Computed values

SCAN+rVV10 predicts that a neutral Hf-on-Na antisite in NaAu3HfTe4 [P-43m] (36-atom cell) has a calculated widest gap near the Fermi level of 0.386 eV and a calculated gap between filled and empty levels of 0.000 eV.
optPBE-vdW gives PdAu3 [Pmm2] a density of states within about 0.4 eV of the Fermi level of 0.377 states/eV per atom.
hybrid DFT (HSE06) gives the (11-20) surface of Hg2Zn2SeTe3 [P3m1] (8.7 Å film) an ionization potential of 5.78 eV.
DFT (LDA) predicts that a neutral Ga vacancy (V_Ga) in Ba2 Ga1 Pd1 Rh1 [P4/nmm] (30-atom cell, from the pure elements) (remark: doubtful: it includes the strain energy of another functional's geometry) has a formation energy of 2.66 eV.
MACE-MPA-0 (machine-learned potential) gives Ba1 O6 Sr1 Zr2 [I4̄2m] a lowest optical phonon at the zone centre (negative if imaginary) of -61.30 cm⁻¹.
DFT-PBEsol gives the (11-20) surface of NaIrS2 [P-3m1] (7.3 Å film) an electron affinity of 4.19 eV.
PBEsol+DMFT gives Mn incorporated on the Co sublattice (Mn_Co) (5-fold site) in As4 Co3 La2 Rh1 [C222] (1 in 9) a largest lasting moment of a d shell in the paramagnet of 2.002 μB and a largest instantaneous moment of a d shell of 2.611 μB.
hybrid DFT (HSE06) gives Ir1 Ru5 [P6̄2m] a density of states within about 0.4 eV of the Fermi level of 0.655 states/eV per atom.
HISS gives a neutral Pt vacancy (V_Pt) (site 3 of 5) in Mn1 Nb1 Pt14 [P4/mmm] (32-atom cell) (remark: doubtful) a net spin moment of the cell of 18.82 μB.
DFT-PBEsol predicts that Se incorporated on the N sublattice (Se_N) in N3 W1 Y1 [R3c] (1 in 24) has a net spin moment of the cell of 0.920 μB and a largest spin moment on one atom of 0.133 μB.
PET-OMat-S (machine-learned potential) predicts that a neutral Ti vacancy (V_Ti) (site 1 of 4) in Cu2 Ru3 Ta1 Ti4 [Cm] (30-atom cell, from the pure elements) has a formation energy of 2.34 eV.
hybrid DFT (HSE06) gives a (100)-oriented Cd1 Hg4 Se2 Te3 surface [I4̄m2] (6.8 Å film) an electron affinity of 4.30 eV.
DFT-PBEsol predicts that a (110)-oriented Ca1 La1 Zn1 surface [I4mm] (7.6 Å film) has a work function of 2.90 eV.
r2SCAN+SOC gives C substituting for As in CuGeAsTe [R3m] (1 in 7) a density of states within about 0.4 eV of the Fermi level of 0.279 states/eV per atom.
DFT (r2SCAN) predicts that Ti incorporated on the Zr sublattice (Ti_Zr) (site 2 of 3) in Al2 C4 W3 Zr3 [P3m1] (1 in 12) has a lattice constant a of 3.136 Å, a lattice constant c of 19.14 Å, a mean distance from the doped site to its 6 nearest neighbours of 2.246 Å and a change in volume per atom of -0.895 %.
DFT-PBEsol gives Mn3Ir3Co3PbSi2 [Imm2] a volume of 12.9 Å³ per atom.
DFT-PBEsol gives YIn2Sc3Pd6 [Immm] a volume of 17.7 Å³ per atom.
DFT-PBEsol predicts that the (101̄0) surface plane of manganese monogermanide (MnGe) [P6/mmm] (7.2 Å film) has a work function of 4.45 eV.
optPBE-vdW gives a neutral Zn-on-Cd antisite defect (Zn_Cd) (site 1 of 3) in Cd3 Mg1 Se6 Zn2 [P3m1] (48-atom cell, from the pure elements) (remark: doubtful: it includes the strain energy of another functional's geometry) a formation energy of -0.36 eV.
DFT (r2SCAN) gives the (110) surface of TiNiAl2 [P4/mmm] (4.0 Å film) a work function of 4.34 eV.
DFT (r2SCAN) predicts that a neutral Sr vacancy in Sr2WAgO6 [C2/m] (30-atom cell) has a density of states within about 0.4 eV of the Fermi level of 0.156 states/eV per atom.
DFT (r2SCAN) gives a (101)-oriented Br4 I2 Rb2 Te1 surface [I4/m] (12.7 Å film) a surface energy of 0.07 J/m².
hybrid DFT (HSE06) predicts that Br4 Cs2 Pb1 [C2/m] has a calculated band gap of 3.70 eV.
DFT (LDA) predicts that Al3 As5 In5 P3 [Pm] has a calculated widest gap near the Fermi level of 0.513 eV and a calculated gap between filled and empty levels of 0.513 eV.
DFT (r2SCAN) predicts that Sr incorporated on the K sublattice (Sr_K) in vacancy-ordered double perovskite potassium hexachlorotitanate(IV) [Fm3̄m] (1 in 8) has a net spin moment of the cell of 1 μB and a largest spin moment on one atom of 0.235 μB.
hybrid DFT (HSE06) gives Sn incorporated on the In sublattice (Sn_In) in In3 Te4 [P4̄3m] (1 in 12) a density of states within about 0.4 eV of the Fermi level of 0.365 states/eV per atom.
hybrid DFT (HSE06) predicts that a (10-10) film of Cu2 Ti1 (about 7 Å thick, with Ir for the outermost Cu) has a work function of 5.12 eV.
r2SCAN+SOC gives a neutral Nb vacancy (6-fold site) in NbCo [P63/mmc] (36-atom cell) a density of states within about 0.4 eV of the Fermi level of 1.105 states/eV per atom.
DFT (r2SCAN) gives In substituting for Al (site 5 of 8) in Al8As7Sb [Cm] (1 in 16) a lattice constant a of 13.52 Å, a lattice constant b of 4.079 Å, a lattice constant c of 14.12 Å, a mean distance from the doped site to its 4 nearest neighbours of 2.625 Å and a change in volume per atom of 1.287 %.
rev-vdW-DF2 gives CrSiTe3 [R-3] a largest spin moment on one atom of 3.023 μB. Experimentally, it has an ordered moment of 2.8 μB (rhombohedral van der Waals layered, single crystal, for Cr, 2 K, isothermal magnetization).
hybrid DFT (HSE06) gives a (010)-oriented Hg2 S3 Se1 Zn2 surface [Cm] (4.0 Å film) an ionization potential of 6.52 eV.
DFT-PBEsol gives Ni3 Pt2 [Pm] a density of states within about 0.4 eV of the Fermi level of 1.482 states/eV per atom, a spin polarisation near the Fermi level of -48.07 % and a largest spin moment on one atom of 0.783 μB.